Within PET-OMat-S (machine-learned potential), Nb3W2Mo (P2/m) (+2.25% strain along [001], no Poisson relaxation) (remark: without LO-TO splitting) is found to have a highest Γ-point phonon frequency of 221 cm^-1.
Within PBEsol, RhPdNi2Ge2 (P4mm) (remark: without LO-TO splitting) is found to have a highest Γ-point phonon frequency of 302 cm^-1.
InAsO4 (Cmcm) was studied in PBEsol (remark: without LO-TO splitting), where its highest Γ-point phonon frequency equals 871 cm^-1.
Within PET-MAD-S 1.6 (machine-learned potential), WIn2BiO8 (Cmmm) (remark: without LO-TO splitting) is found to have a highest Γ-point phonon frequency of 830 cm^-1.
CuAl (Pnma) was studied in r2SCAN (remark: without LO-TO splitting), where its highest Γ-point phonon frequency equals 367 cm^-1.
Within HSE06, NiAs-type AlP (P63/mmc) (at a pressure of 4 GPa) (remark: without LO-TO splitting) is found to have a highest Γ-point phonon frequency of 478 cm^-1.
Within PET-OMat-S (machine-learned potential), RbAgH3 (I4/mmm) (fixed KAgH3 cell) (remark: without LO-TO splitting) is found to have a highest Γ-point phonon frequency of 1491 cm^-1.
CdIn4P4Se (R3m) (under +1.2% shear between [1-100] and [11-20]) was studied in SevenNet-0 (machine-learned potential) (remark: without LO-TO splitting), where its highest Γ-point phonon frequency equals 318 cm^-1.
ordered Sr0.25Ca0.75Ge (Cm) (uniaxial strain ∥ [100]: +1%) was studied in r2SCAN (remark: without LO-TO splitting), where its highest Γ-point phonon frequency equals 214 cm^-1.
Within MACE-MPA-0 (machine-learned potential), Zr3NbSi4 (Pm) (remark: without LO-TO splitting) is found to have a highest Γ-point phonon frequency of 371 cm^-1.
CdGeO3 (R-3) (on the lattice of ZnGeO3) was studied in r2SCAN (remark: without LO-TO splitting), where its highest Γ-point phonon frequency equals 821 cm^-1.
As measured, SrCO3 (Pnma) has a highest zone-centre phonon of 1546 cm⁻¹ (298 K, Raman spectroscopy). SrCO3 (Imm2) was studied in LDA (remark: without LO-TO splitting), where its highest Γ-point phonon frequency equals 1481 cm^-1.
MgZn3STe3 (R3m) (fixed CdZn3STe3 cell) was studied in PBEsol (remark: without LO-TO splitting), where its highest Γ-point phonon frequency equals 322 cm^-1.
Within PET-OMAD-S (machine-learned potential), BaYAgSe3 (Cmcm) (remark: without LO-TO splitting) is found to have a highest Γ-point phonon frequency of 190 cm^-1.
Within MACE-MPA-0 (machine-learned potential), AgHgAsO4 (I-4) (remark: without LO-TO splitting) is found to have a highest Γ-point phonon frequency of 734 cm^-1.
Within HSE06, TaCo2In (Fm-3m) (fixed TaRu2In cell) (remark: without LO-TO splitting) is found to have a highest Γ-point phonon frequency of 189 cm^-1.